Relaxed structures from a DFT study of I on Se's site in Bi2Se3 (R-3m)

They can include metastable forms and reference structures, such as a clean host or a free molecule. Learned potentials proposed many of the starting structures, and made any amorphous part.

A periodic cell (Bi20ISe29, charge +1), relaxed in r2SCAN+rVV10:
50
Lattice="-10.3616 3.5894 0 -4.1447 -4.7858 -9.76 -6.217 -5.9823 9.76" pbc="T T T"
Bi -8.251 -2.384 -7.859
Bi -12.319 -2.449 -7.676
Se -14.497 -3.604 -6.244
Se -10.276 -3.625 -6.227
Se -6.227 -3.551 -6.244
Se -12.393 0.025 -6.231
Se -16.5 -4.76 -3.54
Se -12.439 -4.8 -3.452
Se -8.284 -4.802 -3.469
Se -10.372 -1.3 -3.549
Se -14.515 -1.211 -3.461
Se -6.224 -1.209 -3.464
Bi -18.539 -5.929 -2.083
Bi -10.374 1.069 -2.093
Bi -14.489 -5.982 -1.895
Bi -10.349 -5.99 -1.913
Bi -6.219 -5.966 -1.919
Bi -12.449 -2.407 -1.908
Bi -8.28 -2.403 -1.917
Bi -4.136 -2.385 -1.923
Se -16.61 -7.18 0
Se -12.418 -7.208 0
Se -8.3 -7.209 -0.001
Se -14.495 -3.592 0.007
Se -10.358 -3.588 -0.004
Se -6.221 -3.588 -0.006
Se -12.417 0.038 -0.002
Se -8.295 0.028 -0.006
Se -4.113 0.004 -0.004
Bi -16.576 -4.798 1.917
Bi -12.437 -4.776 1.915
Bi -8.266 -4.778 1.904
Bi -14.5 -1.215 1.913
Bi -10.363 -1.195 1.914
Bi -6.226 -1.199 1.886
Bi -10.345 -8.249 2.09
Bi -2.174 -1.261 2.079
Se -8.277 -2.378 3.448
Se -14.492 -5.968 3.463
Se -6.201 -5.968 3.457
Se -10.346 -5.879 3.547
Se -12.431 -2.379 3.465
Se -4.217 -2.422 3.535
Se -8.321 -7.207 6.221
Se -14.489 -3.627 6.242
Se -10.438 -3.552 6.221
Se -6.219 -3.577 6.24
Bi -8.395 -4.726 7.669
Bi -12.461 -4.803 7.86
I -16.576 -2.393 9.758

A periodic cell (Bi20ISe29, charge +1), relaxed in r2SCAN+rVV10:
50
Lattice="-10.3616 3.5894 0 -4.1447 -4.7858 -9.76 -6.217 -5.9823 9.76" pbc="T T T"
Bi -12.425 -2.391 -7.868
Bi -8.31 -2.342 -7.833
Se -14.493 -3.599 -6.316
Se -10.353 -3.568 -6.301
Se -6.239 -3.559 -6.312
Se -12.409 0.024 -6.329
I -14.503 -1.21 -3.681
Se -16.613 -4.805 -3.466
Se -12.427 -4.797 -3.481
Se -8.298 -4.821 -3.466
Se -10.341 -1.228 -3.455
Se -6.199 -1.178 -3.472
Bi -18.681 -6.014 -1.952
Bi -10.384 -6.015 -1.965
Bi -14.517 -5.979 -1.935
Bi -8.247 -2.39 -1.935
Bi -10.368 1.192 -1.924
Bi -6.361 -6.072 -1.813
Bi -12.286 -2.483 -1.815
Bi -4.144 -2.233 -1.813
Se -16.586 -7.162 -0.014
Se -12.434 -7.171 -0.005
Se -8.288 -7.18 -0.019
Se -14.491 -3.579 -0.009
Se -10.352 -3.607 -0.028
Se -6.207 -3.597 0.001
Se -12.436 -0.003 -0.005
Se -8.28 -0.003 -0.015
Se -4.147 0.015 -0.019
Bi -10.397 -8.389 1.935
Bi -16.559 -4.781 1.909
Bi -12.428 -4.785 1.935
Bi -14.487 -1.193 1.927
Bi -10.349 -1.2 1.913
Bi -6.219 -1.199 1.934
Bi -2.064 -1.214 1.914
Bi -8.247 -4.793 1.979
Se -14.503 -5.962 3.488
Se -10.35 -5.971 3.473
Se -6.204 -5.972 3.492
Se -12.414 -2.378 3.472
Se -8.28 -2.38 3.484
Se -4.131 -2.378 3.47
Se -14.533 -3.608 6.249
Se -6.224 -3.614 6.237
Se -8.306 -7.17 6.304
Se -10.369 -3.585 6.266
Bi -8.284 -4.753 7.812
Bi -12.454 -4.749 7.806
Se -6.226 -5.98 9.753

A periodic cell (Bi38ISe56, charge +1), relaxed in r2SCAN+rVV10:
95
Lattice="-4.1447 9.5717 -9.76 -14.5063 3.5894 0 -4.1447 11.9646 9.76" pbc="T T T"
Se -4.147 9.575 -9.753
Bi -16.591 11.955 -7.849
Bi -12.426 11.97 -7.82
Bi -8.309 11.965 -7.848
Se -4.15 7.149 -6.3
Se -14.513 10.78 -6.25
Se -10.358 10.772 -6.263
Se -6.246 10.786 -6.301
Se -16.556 14.373 -6.286
Se -12.435 14.36 -6.252
Se -8.285 14.35 -6.247
I -4.128 9.58 -3.663
Se -10.372 5.979 -3.494
Se -6.24 5.982 -3.461
Se -8.297 9.549 -3.458
Se -16.55 9.573 -3.45
Se -12.435 9.576 -3.499
Se -10.331 13.164 -3.494
Se -6.195 13.189 -3.452
Se -12.432 16.749 -3.483
Se -8.296 16.767 -3.497
Se -14.478 13.144 -3.446
Se -16.579 16.784 -3.446
Bi -8.311 4.75 -1.949
Bi -12.431 4.782 -1.929
Bi -4.146 4.794 -1.919
Bi -14.487 8.336 -1.938
Bi -10.398 8.378 -1.943
Bi -12.373 11.974 -1.934
Bi -8.273 11.964 -1.912
Bi -14.492 15.565 -1.908
Bi -10.354 15.558 -1.927
Bi -6.236 15.597 -1.942
Bi -12.428 19.144 -1.929
Bi -16.543 19.195 -1.93
Bi -8.29 19.158 -1.93
Bi -6.356 8.293 -1.795
Bi -16.419 11.886 -1.785
Bi -18.636 15.734 -1.788
Se -10.364 3.594 0.015
Se -6.232 3.604 0.003
Se -2.067 3.597 0.006
Se -12.427 7.178 0.018
Se -8.279 7.183 -0.011
Se -4.139 7.181 0.019
Se -14.491 10.765 -0.002
Se -10.347 10.759 0.017
Se -6.21 10.769 0.021
Se -8.283 14.346 -0.001
Se -16.573 14.361 0.021
Se -12.426 14.356 0.008
Se -10.366 17.946 0
Se -18.648 17.961 -0.001
Se -14.507 17.952 0.009
Se -20.718 21.549 0.012
Se -12.439 21.54 0.001
Se -16.579 21.553 0.016
Bi -14.521 5.995 1.914
Bi -10.364 13.163 1.934
Bi -8.294 16.731 1.918
Bi -12.429 16.757 1.938
Bi -14.51 20.342 1.942
Bi -10.376 20.335 1.924
Bi -10.378 5.958 1.953
Bi -6.201 5.976 1.971
Bi -12.395 9.549 1.984
Bi -16.586 9.565 1.967
Bi -8.275 9.593 1.964
Bi -4.137 9.572 1.956
Bi -14.499 13.175 1.969
Bi -6.224 13.162 1.968
Bi -16.563 16.75 1.97
Bi -18.651 20.384 1.987
Se -14.501 8.372 3.502
Se -10.354 8.37 3.517
Se -6.213 8.378 3.513
Se -16.571 11.966 3.51
Se -12.426 11.963 3.505
Se -8.29 11.972 3.515
Se -18.648 15.558 3.51
Se -14.499 15.559 3.517
Se -10.36 15.557 3.493
Se -6.22 15.565 3.504
Se -12.436 19.146 3.496
Se -16.58 19.152 3.509
Se -14.5 10.781 6.273
Se -10.346 10.788 6.266
Se -6.217 10.773 6.273
Se -12.435 14.346 6.259
Se -16.578 14.361 6.273
Se -8.288 14.37 6.275
Se -18.648 17.933 6.262
Bi -14.507 13.162 7.831
Bi -10.355 13.176 7.835
Bi -6.221 13.166 7.827

A periodic cell (Bi20ISe29, charge +1), relaxed in HSE06:
50
Lattice="-10.3616 3.5894 0 -4.1447 -4.7858 -9.76 -6.217 -5.9823 9.76" pbc="T T T"
Bi -12.422 -2.396 -7.875
Bi -8.306 -2.347 -7.841
Se -12.412 0.02 -6.351
Se -14.493 -3.604 -6.339
Se -10.351 -3.572 -6.328
Se -6.236 -3.562 -6.336
I -14.502 -1.198 -3.68
Se -12.421 -4.791 -3.452
Se -16.619 -4.801 -3.437
Se -8.303 -4.822 -3.436
Se -10.336 -1.229 -3.427
Se -6.197 -1.167 -3.444
Bi -10.391 -6.014 -1.961
Bi -18.684 -6.018 -1.948
Bi -14.519 -5.973 -1.929
Bi -8.243 -2.386 -1.929
Bi -10.37 1.194 -1.918
Bi -6.371 -6.072 -1.803
Bi -12.278 -2.485 -1.804
Bi -4.146 -2.216 -1.804
Se -16.584 -7.161 -0.014
Se -12.437 -7.17 -0.006
Se -8.279 -7.176 -0.026
Se -14.492 -3.581 -0.007
Se -10.359 -3.602 -0.035
Se -6.207 -3.596 0.003
Se -12.434 -0.001 -0.003
Se -8.282 -0.003 -0.015
Se -4.148 0.005 -0.028
Bi -10.397 -8.394 1.929
Bi -16.558 -4.791 1.905
Bi -12.426 -4.789 1.931
Bi -14.485 -1.195 1.918
Bi -10.346 -1.198 1.911
Bi -6.219 -1.204 1.93
Bi -2.058 -1.218 1.911
Bi -8.244 -4.793 1.978
Se -10.35 -5.978 3.448
Se -12.416 -2.382 3.445
Se -4.13 -2.382 3.442
Se -14.503 -5.975 3.46
Se -6.209 -5.977 3.462
Se -8.28 -2.383 3.46
Se -8.308 -7.161 6.333
Se -14.534 -3.606 6.275
Se -10.37 -3.579 6.294
Se -6.222 -3.608 6.264
Bi -12.46 -4.742 7.812
Bi -8.284 -4.745 7.817
Se -6.226 -5.982 9.752

A periodic cell (Bi20ISe29, net moment 1 μB), relaxed in HSE06:
50
Lattice="-10.3616 3.5894 0 -4.1447 -4.7858 -9.76 -6.217 -5.9823 9.76" pbc="T T T"
Bi -12.426 -2.399 -7.892
Bi -8.307 -2.354 -7.855
Se -14.497 -3.604 -6.362
Se -6.235 -3.566 -6.357
Se -12.416 0.017 -6.372
Se -10.357 -3.572 -6.346
I -14.499 -1.203 -3.668
Se -16.617 -4.796 -3.422
Se -12.421 -4.788 -3.435
Se -8.298 -4.817 -3.421
Se -10.339 -1.229 -3.412
Se -6.203 -1.175 -3.427
Bi -10.388 -6.015 -1.954
Bi -18.688 -6.012 -1.94
Bi -14.524 -5.971 -1.923
Bi -8.247 -2.39 -1.915
Bi -10.375 1.191 -1.908
Bi -6.374 -6.068 -1.787
Bi -12.275 -2.484 -1.788
Bi -4.152 -2.222 -1.79
Se -16.585 -7.162 -0.017
Se -12.437 -7.172 -0.009
Se -8.285 -7.176 -0.027
Se -14.499 -3.577 -0.008
Se -10.361 -3.61 -0.033
Se -6.213 -3.603 0.01
Se -12.444 -0.005 0
Se -8.283 -0.003 -0.017
Se -4.147 0.007 -0.032
Bi -10.398 -8.395 1.915
Bi -16.564 -4.791 1.894
Bi -12.429 -4.794 1.92
Bi -14.489 -1.198 1.917
Bi -10.345 -1.2 1.9
Bi -6.218 -1.202 1.916
Bi -2.06 -1.219 1.896
Bi -8.251 -4.796 1.975
Se -14.511 -5.98 3.436
Se -10.362 -5.98 3.435
Se -6.217 -5.981 3.446
Se -12.417 -2.385 3.425
Se -8.281 -2.379 3.441
Se -4.131 -2.378 3.424
Se -14.537 -3.606 6.294
Se -10.372 -3.579 6.309
Se -6.225 -3.611 6.276
Se -8.315 -7.168 6.351
Bi -12.462 -4.747 7.821
Bi -8.291 -4.747 7.824
Se -6.228 -5.979 9.749

A periodic cell (Bi20ISe29, charge +1), relaxed in DD-RSH-CAM:
50
Lattice="-10.3616 3.5894 0 -4.1447 -4.7858 -9.76 -6.217 -5.9823 9.76" pbc="T T T"
Bi -12.422 -2.395 -7.87
Bi -8.307 -2.347 -7.837
Se -14.493 -3.606 -6.328
Se -10.351 -3.571 -6.312
Se -6.238 -3.56 -6.322
Se -12.41 0.021 -6.337
I -14.502 -1.199 -3.69
Se -16.619 -4.8 -3.451
Se -12.422 -4.791 -3.467
Se -8.301 -4.823 -3.451
Se -6.196 -1.169 -3.458
Se -10.338 -1.23 -3.441
Bi -18.684 -6.018 -1.953
Bi -10.39 -6.014 -1.966
Bi -14.519 -5.973 -1.934
Bi -8.244 -2.387 -1.934
Bi -10.37 1.194 -1.924
Bi -6.366 -6.069 -1.807
Bi -12.282 -2.482 -1.809
Bi -4.147 -2.222 -1.808
Se -16.584 -7.161 -0.014
Se -12.437 -7.17 -0.006
Se -8.28 -7.177 -0.027
Se -14.491 -3.582 -0.006
Se -10.358 -3.603 -0.036
Se -6.208 -3.596 0.004
Se -12.434 -0.001 -0.002
Se -8.281 -0.003 -0.016
Se -4.148 0.006 -0.029
Bi -10.396 -8.393 1.934
Bi -16.557 -4.789 1.91
Bi -12.426 -4.789 1.936
Bi -14.485 -1.195 1.924
Bi -10.345 -1.201 1.915
Bi -6.218 -1.203 1.935
Bi -2.059 -1.217 1.915
Bi -8.245 -4.793 1.983
Se -14.503 -5.973 3.475
Se -10.35 -5.976 3.464
Se -6.208 -5.976 3.478
Se -12.416 -2.381 3.461
Se -8.279 -2.382 3.476
Se -4.129 -2.381 3.458
Se -6.222 -3.609 6.249
Se -8.31 -7.163 6.319
Se -14.534 -3.607 6.259
Se -10.371 -3.58 6.279
Bi -12.46 -4.743 7.807
Bi -8.284 -4.746 7.811
Se -6.226 -5.981 9.753

A periodic cell (Bi20ISe29, net moment 1 μB), relaxed in DD-RSH-CAM:
50
Lattice="-10.3616 3.5894 0 -4.1447 -4.7858 -9.76 -6.217 -5.9823 9.76" pbc="T T T"
Bi -12.426 -2.399 -7.887
Bi -8.308 -2.354 -7.85
Se -12.413 0.019 -6.358
Se -14.496 -3.606 -6.349
Se -10.356 -3.571 -6.331
Se -6.237 -3.564 -6.343
I -14.501 -1.205 -3.682
Se -16.617 -4.795 -3.436
Se -12.422 -4.787 -3.449
Se -8.297 -4.819 -3.436
Se -10.341 -1.231 -3.427
Se -6.203 -1.176 -3.441
Bi -10.387 -6.015 -1.96
Bi -18.688 -6.012 -1.946
Bi -14.523 -5.971 -1.929
Bi -8.247 -2.39 -1.921
Bi -10.375 1.191 -1.914
Bi -6.369 -6.066 -1.792
Bi -12.28 -2.481 -1.794
Bi -4.152 -2.228 -1.795
Se -16.585 -7.161 -0.017
Se -12.436 -7.172 -0.009
Se -8.286 -7.176 -0.028
Se -14.498 -3.578 -0.007
Se -10.36 -3.611 -0.034
Se -6.214 -3.602 0.012
Se -12.443 -0.005 0.001
Se -8.283 -0.003 -0.017
Se -4.147 0.009 -0.033
Bi -10.397 -8.394 1.92
Bi -16.562 -4.789 1.899
Bi -12.429 -4.793 1.926
Bi -14.489 -1.199 1.923
Bi -10.344 -1.202 1.904
Bi -6.217 -1.202 1.922
Bi -2.061 -1.218 1.901
Bi -8.253 -4.796 1.982
Se -12.416 -2.383 3.441
Se -4.13 -2.378 3.439
Se -14.511 -5.978 3.451
Se -10.362 -5.98 3.451
Se -6.216 -5.981 3.462
Se -8.279 -2.378 3.456
Se -8.318 -7.17 6.336
Se -14.538 -3.608 6.278
Se -10.372 -3.58 6.293
Se -6.225 -3.612 6.261
Bi -12.462 -4.747 7.815
Bi -8.291 -4.747 7.818
Se -6.228 -5.979 9.749
